DFT results

orthorhombic nickel niobate (NiNb2O6) [Pbcn] was studied in r2SCAN+rVV10, where its lattice constant a equals 13.994 Å, its lattice constant b equals 5.663 Å and its lattice constant c equals 5.000 Å. In the lab, NiNb2O6 (Pbcn) shows a = 14.022, b = 5.675, c = 5.015 Å (diffraction, on the paper's own axes). Within r2SCAN+D3, rock-salt sodium fluoride [Fm-3m] is found to have a longitudinal speed of sound of 6.05 km/s, a transverse speed of sound of 3.56 km/s and a Debye temperature of 511 K. In experiments on it, the longitudinal speed of sound is 5.666 km/s (isotropic speed), the transverse speed of sound is 3.33 km/s (isotropic speed) and the Debye temperature is 492 K (NaCl structure, 298 K, from elastic constants). Within optB86b-vdW, KCu4AsS4 [P21] is found to have an energy of formation of -0.41 eV per atom. AgSbO3 [Fd-3m] was studied in DFT (PBEsol), where its energy of formation equals -0.99 eV per atom. NaCl-type rubidium bromide was studied in optB86b-vdW, where its isotropic shear modulus equals 7.13 GPa, its isotropic Young's modulus equals 18.4 GPa, its isotropic Poisson's ratio equals 0.294, its elastic constant C11 equals 38.5 GPa, its elastic constant C12 equals 3.1 GPa and its elastic constant C13 equals 3.1 GPa. In the lab, it shows a shear modulus of 6.46 GPa, a Young's modulus of 16.71 GPa (NaCl structure, polycrystal, 298 K, Voigt-Reuss-Hill average of single-crystal constants, from single-crystal elastic constants), a Poisson's ratio of 0.298 (isotropic average of measured elastic constants), a C11 of 38.63 GPa (4.2 K) and a C12 of 5 GPa (295 K). titanium nitride (TiN) was studied in OFR2, where its energy of formation equals -1.95 eV per atom. In the lab, it shows a formation enthalpy of -334 kJ/mol. layered lithium cobalt oxide [R-3m] (using the r2SCAN+U-optimized structure) was studied in r2SCANh, where its calculated least direct gap equals 3.46 eV. β-potassium sulfate was studied in B3LYP (remark: the highest of several in any direction), where its LO phonon at Γ equals 1185 cm⁻¹. A15 V3Ge [Pm-3n] was studied in HSE06+D3, where its energy of formation equals -0.50 eV per atom. Experimentally, it has a formation enthalpy of -141.2 kJ/mol (cubic, 298 K). tetragonal CeRhIn5 [P4/mmm] was studied in r2SCAN+rVV10, where its spin moment of Ce equals 0.94 μB. Measurements on CeRhIn5 (P4/mmm) find an ordered moment of 0.59 μB (tetragonal HoCoGa5-type, single crystal, for Ce, neutron diffraction refinement). cubic NaBa4Sb3O12 [Im-3m] was studied in r2SCAN+D3, where its static permittivity equals 21.4. In the lab, it shows a static permittivity of 14.8 (cubic, at 1 MHz). tetragonal InPS4 [I-4] was studied in PBE0, where its calculated band gap equals 4.29 eV. Experiment gives InPS4 (I-4) a band gap of 3.44 eV. Within BLYP, tetragonal CsAg5Te3 [P42/mnm] (remark: it relaxed far from the starting structure) is found to have a lattice constant a of 15.548 Å and a lattice constant c of 4.921 Å. In experiments on CsAg5Te3 (P42/mnm), a = 14.672, c = 4.601 Å (diffraction). ReO3-type scandium fluoride was studied in DFT-LDA, where its lattice constant a equals 3.973 Å. Experiment gives it a = 4.013 Å (300 K, diffraction). hexagonal potassium nonahydridorhenate (K2ReH9) [P-62m] was studied in DFT (r2SCAN), where its cohesive energy equals 2.85 eV per atom. perovskite potassium tantalate was studied in vdW-DF3-opt2 (remark: the highest polar mode's), where its TO phonon at Γ equals 530 cm⁻¹.